DFT results

| Crystal | Symmetry | Case | Functional | Remark | Result | measured |
|---|---|---|---|---|---|---|
| Rb2PdAsP | P21/m | - | rMS-RPBEl | - | energy of formation -0.51 eV/atom | - |
| Ca₄PbSnTe₆ | No. 12 | - | LDA | - | hole mass (harmonic mean over directions) 0.177 m_e; shear modulus (Hill average) 27.44 GPa; Young's modulus (Hill average) 68.68 GPa; highest zone-centre vibration of the computed cell 203.7 cm⁻¹; Poisson's ratio (Hill average) 0.252; longitudinal speed of sound in a polycrystal 3.836 km/s | - |
| Be₂MgTe₅Zn₂ | No. 160 | - | PBEsol | - | energy of formation -0.42 eV/atom | - |
| Ag₂GeTe₄Zn | No. 82 | - | PBEsol | - | volume 29.6 Å³/atom | - |
| V2SiMoC4 | P3m1 | -1.5% biaxial strain in the (0001) plane | r2SCAN | - | density of states within about 0.2 eV of the Fermi level 0.461 states/eV per atom; energy relative to the unstrained cell 5.100 meV/atom; mean in-plane stress, positive in tension -4.879 GPa | - |
| AlMgNiRu | No. 216 | - | PET-OMat-S (machine-learned potential) | - | volume 13.5 Å³/atom | - |
| AlBN₂ | No. 160 | - | LAK | - | volume 8.3 Å³/atom | - |
| L10 MnPd | No. 123 | +3% axial strain along [001] at fixed cross-section | PBEsol+DMFT | - | largest lasting moment of a d shell in the paramagnet 3.999 μB; largest instantaneous moment of a d shell 4.078 μB | - |
| Ge₂Pd₂Y | No. 139 | - | PBEsol | - | volume 17.8 Å³/atom | - |
| I₆LiTl₂Y | No. 225 | - | WC | without LO-TO splitting | top optical phonon 272 cm-1 | - |
| MgSe | No. 160 | under uniaxial strain of +3% in the [11̄00] direction | PBEsol | - | lowest optical phonon at the zone centre (negative if imaginary) 46.81 cm⁻¹; mean electronic relative permittivity 4.773; long-wavelength refractive index (mean over directions) 2.185 | unstrained MgSe (rock salt, Fm-3m): refractive index = 2.44 (at 589 nm); unstrained MgSe (rock-salt, Fm-3m): electronic permittivity = 5.95 |
| Cd₂S₂Se₃Zn₃ | No. 44 | under uniaxial strain of -1.5% in the [010] direction | r²SCAN+rVV10 | - | calculated smallest direct gap 1.469 eV | - |
| BaGe₂PdSi | No. 107 | +3% (100) biaxial strain, out-of-plane dimension fixed | MACE-MPA-0 (machine-learned potential) | without LO-TO splitting | top optical phonon 226 cm-1 | - |
| Ir₅Pt | No. 65 | (001)-plane biaxial strain: +1% | r2SCAN | - | density of states within about 0.2 eV of the Fermi level 0.979 states/eV per atom; energy relative to the unstrained cell 5.326 meV/atom; mean in-plane stress, positive in tension 5.794 GPa | - |
| AlCuPdRh | No. 216 | (111)-plane biaxial strain: +2% | HSE06 | - | density of states within about 0.2 eV of the Fermi level 0.160 states/eV per atom; mean Fermi velocity 10.04 10⁵ m/s; energy relative to the unstrained cell 10.63 meV/atom; mean in-plane stress, positive in tension 6.352 GPa | - |
| SiP | C2/m | - | optB88-vdW | - | calculated band gap 0.99 eV | SiP (Cmc21): band gap = 1.71 eV |
| Na3TaSe4 | I-42m | - | vdW-DF-cx | - | hole mass (harmonic mean over directions) 1.808 m_e | - |
| NbO₄Sr₂ | No. 139 | under an applied pressure of 20 GPa | PBEsol | - | density of states within about 0.2 eV of the Fermi level 0.329 states/eV per atom | - |
| 15R-CSi | - | (112̄0)-plane biaxial strain: +1.6% | vdW-DF3-opt2 | - | calculated band gap 1.80 eV | unstrained CSi (15R, R3m): band gap = 3.0 eV (indirect) |
| Cl₆GeRbSc | No. 149 | (101̄0)-plane biaxial strain: -1.5% | MACE-MPA-0 (machine-learned potential) | - | volume 32.5 Å³/atom | - |
| C₃MoNbTa₂ | No. 160 | - | HSE06 | - | density of states within about 0.2 eV of the Fermi level 0.359 states/eV per atom | - |
| Bi₂O₆PbZr | No. 146 | - | r2SCAN | - | energy of formation -1.91 eV/atom | - |
| GdNi2 | Fd-3m | - | PBEsol | - | density of states within about 0.2 eV of the Fermi level 0.518 states/eV per atom; largest spin moment on one atom 6.956 μB | - |
| Ta2Se | P4/nmm | +3% biaxial strain in the (001) plane, other dimensions held | vdW-DF | - | calculated band gap 0.00 eV | unstrained Ta2Se (P4/nmm): band gap = 0 eV (a metal, no gap) |
| AlCoIrTi | No. 47 | - | r2SCAN | - | density 10.05 g/cm³; mean distance to the nearest neighbour 2.589 Å; lattice constant a 2.989 Å; lattice constant b 4.227 Å; lattice constant c 4.262 Å; mean distance from the Ir site to its 14 nearest neighbours 2.768 Å | - |
| Ge₂NbO₈Sc | No. 82 | - | PET-MAD-S 1.6+D3(BJ) (machine-learned potential) | - | elastic constant C44 61.77 GPa; Poisson's ratio (Hill average) 0.326; longitudinal speed of sound in a polycrystal 7.631 km/s; transverse speed of sound in a polycrystal 3.876 km/s; elastic Debye temperature 601.6 K | - |
| Cu3Au-type CdPt₃ | - | - | LDA (VWN)+SOC | doubtful | density of states within about 0.2 eV of the Fermi level 0.914 states/eV per atom; mean Fermi velocity 3.554 10⁵ m/s | - |
| Fe₃InSn₂ | No. 191 | - | r2SCAN | not the ground state | density of states within about 0.2 eV of the Fermi level 0.466 states/eV per atom; spin polarisation near the Fermi level -30.91 %; largest spin moment on one atom 2.450 μB | - |
| C₂PTi₃ | No. 194 | - | r2SCAN | - | volume 11.7 Å³/atom | - |
| BaRb₂Te₄Th | No. 10 | - | r²SCAN+D3(BJ)-ATM+SOC | - | mean electron mass 0.68 m_e | - |
| NbTiZn₆ | No. 123 | - | TPSS | - | density of states within about 0.2 eV of the Fermi level 0.555 states/eV per atom | - |
| In₄SSe₂Te | No. 8 | - | HSE06+D3(BJ) | - | calculated band gap 1.12 eV | - |